Crystal & Space group & Theory & Shear modulus of elasticity [GPa] & E-modulus [GPa] & lab value \\
\hline
ordered Ni4Zn3Sn0.5Ge0.5 & C2/m & DFT (r2SCAN) & 45 & 123 & - \\
Y4Mg3Si2 & Amm2 & DFT (r2SCAN) & 29 & 74 & - \\
Pd4Pt4Sn & I4/mmm & DFT (r2SCAN) & 55 & 152 & - \\
Ti20SbS36 & P-3m1 & DFT (r2SCAN) & 28 & 69 & - \\
ordered Ba0.5Sr1.5GaNbO6 & Ibam & DFT (r2SCAN) & 98 & 248 & - \\
YCuMgS3 & Pnma & DFT (r2SCAN) & 34 & 89 & - \\
Zr3Os3SiP2 & P-62m & DFT (r2SCAN) & 119 & 307 & - \\
Ti5Si3 & P63/mcm & DFT-PBEsol & 100 & 245 & shear modulus = 96 GPa (single crystal, Hill average of elastic constants measured by resonance), Young's modulus = 235 GPa (polycrystal, nanoindentation at 50 mN) \\
SrCa2Cd2As2Se2 & R-3m & DFT (r2SCAN) & 33 & 81 & - \\
Mg2TaN3 & Cmcm & DFT (r2SCAN) & 81 & 207 & - \\
LuTh2SiC & Cmcm & DFT (r2SCAN) & 44 & 112 & - \\
Li3SF & Pm-3m & DFT (r2SCAN) & 47 & 110 & - \\
Li3Ag4Cd6In7S20 & I-4 & DFT (r2SCAN) & 16 & 43 & - \\
TlHf9TaO21 & P-1 & DFT (r2SCAN) & 64 & 166 & - \\
Lu7ScHf6N14 & P1 & DFT (r2SCAN) & 177 & 422 & - \\
WIrAl & F-43m & DFT (r2SCAN) & 97 & 254 & - \\
ZrRh2 & Pnma & DFT (r2SCAN) & 58 & 158 & - \\
Ti3O & P-31c & DFT (r2SCAN) & 53 & 144 & - \\
ZrSiSb & Pnma & DFT (r2SCAN) & 73 & 178 & - \\
NaCaZrNbO6 & P2_1 & DFT (r2SCAN) & 86 & 215 & - \\
GeMoO5 & P4/n & r2SCAN+U+rVV10 & 47 & 109 & - \\
Ba2Ca5AgW8O32 & P1 & r2SCAN+U+rVV10 & 30 & 80 & - \\
PbTiO4 & P2/c & r2SCAN+rVV10 & 71 & 188 & - \\
tetragonal hafnium oxide & - & DFT (r2SCAN) & 64 & 173 & HfO2 (P21/c): shear modulus = 109.2 GPa (powder, sonic resonance at room temperature); HfO2 (phase not stated): Young's modulus = 220 GPa \\